First-principles data

When NpGa₃ (P4/mmm) is calculated with LDA (remark: not the ground state), the theoretical VBM–CBM gap is 0.0 eV.

We ran HSE on CrAl (Fd3̄m) (biaxially strained by +3% in the (110) plane) and found that its theoretical VBM–CBM gap is 0.4 eV.

When CaSrTi₂O₆ (P4/mmm) is calculated with mBJ, the theoretical VBM–CBM gap is 2.9 eV.

We ran BEEF-vdW on D019 Fe3Ge (P63/mmc) and found that its theoretical VBM–CBM gap is 0.0 eV.

We ran GW (G0W0@r2SCAN) on PbWO4 (I41/amd) and found that its theoretical VBM–CBM gap is 5.8 eV. In experiments on PbWO4 (I41/a), the optical gap is 4.3 eV (exciton peak from polarized reflectivity).

We ran PBEsol+D3(BJ) on CsKSnF₆ (P312) (remark: doubtful: it relaxed to a cell whose proportions differ from the given one's by over 8%) and found that its theoretical VBM–CBM gap is 5.2 eV.

We ran HSE on RuAs4 (C2221) and found that its theoretical VBM–CBM gap is 1.0 eV.

We ran HSE on Sn₂PtSe₆ (C2/m) and found that its theoretical VBM–CBM gap is 1.0 eV.

When LaYCN2O2 (P3m1) is calculated with LAK, the theoretical VBM–CBM gap is 3.9 eV.

We ran PBEsol+SOC on CoCu6 (R-3) and found that its theoretical VBM–CBM gap is 0.0 eV.

We ran HSE on Cu₄P₃S₄ (P1̄) (-2.4% (001) biaxial strain, out-of-plane dimension fixed) and found that its theoretical VBM–CBM gap is 2.0 eV.

When MoTlOF₂ (P4/mmm) (ordered P4/mmm structure) is calculated with LDA (VWN), the theoretical VBM–CBM gap is 0.0 eV.

We ran HSE on Li₂CdSiS₃Te (Cm) and found that its theoretical VBM–CBM gap is 2.6 eV.

When ordered W₀.₅Mo₀.₅Se₂ (Cmm2) is calculated with r2SCAN+rVV10, the theoretical VBM–CBM gap is 1.1 eV. Experiment gives W0.5Mo0.5Se2 (monolayer, P63/mmc) an optical gap of 1.57 eV (monolayer, 300 K, photoluminescence).

We ran GGA-PBEsol on Mg₄La₂AuAg (Amm2) (44% unlike-species pairs, Amm2 ordering) and found that its theoretical VBM–CBM gap is 0.0 eV.

When Pd₃TeSe₅ (R3) is calculated with rev-vdW-DF2, the theoretical VBM–CBM gap is 0.0 eV.

When ordered Hf₀.₇₅Zr₀.₂₅Ru (Pmmm) is calculated with HSE, the theoretical VBM–CBM gap is 0.0 eV.

We ran r2SCANh on ZrGeO₄ (zirconium germanate) (R3̄m) and found that its theoretical VBM–CBM gap is 3.0 eV.

When Sc₂Zr₃Co₂ (C2/m) (pressurized to 4.5 GPa) is calculated with HSE, the theoretical VBM–CBM gap is 0.0 eV.

When ZnRhCl₆ (R3̄) is calculated with GGA-PBEsol, the theoretical VBM–CBM gap is 0.0 eV.

We ran HSEsol+SOC on Cs2ZnSi (Cmcm) (-3% biaxial strain in the (001) plane) and found that its theoretical VBM–CBM gap is 1.0 eV.

We ran HSE on RbFeF6 (R-3m) (on the lattice of RbRuF6) and found that its theoretical VBM–CBM gap is 3.7 eV.

We ran PBEsol+DMFT on MnNiZn₆ (I4/mmm) (pressurized to 3 GPa) and found that its theoretical VBM–CBM gap is 0.0 eV.

When HfFeBC (P4/nmm) is calculated with HSE (remark: not the ground state), the theoretical VBM–CBM gap is 0.0 eV.

We ran HSE on MgLa₂ZrO₆ (R3̄) (biaxially strained by +1.5% in the (0001) plane) and found that its theoretical VBM–CBM gap is 5.9 eV.

When BeAg₂SnSe₄ (I4̄2m) (biaxially strained by -1% in the (001) plane) is calculated with LDA, the theoretical VBM–CBM gap is 0.0 eV.

We ran r2SCAN0 on CdZnSSe (P6₃mc) and found that its theoretical VBM–CBM gap is 3.2 eV. In the lab, Cd0.5Zn0.5S0.5Se0.5 (wurtzite, P63mc) shows a band gap of 2.45 eV (film, 300 K, optical transmission).

When Zr₃P₄ (I4̄3d) is calculated with mTASK, the theoretical VBM–CBM gap is 0.0 eV.

When TaHf7N4 (P3m1) (on the lattice of TaNb7N4) is calculated with HSE12s, the theoretical VBM–CBM gap is 0.0 eV.

When BiAs₂Te₃ (P3̄m1) is calculated with sX-LDA, the theoretical VBM–CBM gap is 0.0 eV.

We ran r²SCAN on Ca₄ZnTe₄S (Immm) and found that its theoretical VBM–CBM gap is 1.2 eV.

When Ba₂LuRuO₆ (Fm3̄m) (input cell with Fm-3m symmetry) is calculated with HSE12, the theoretical VBM–CBM gap is 2.7 eV.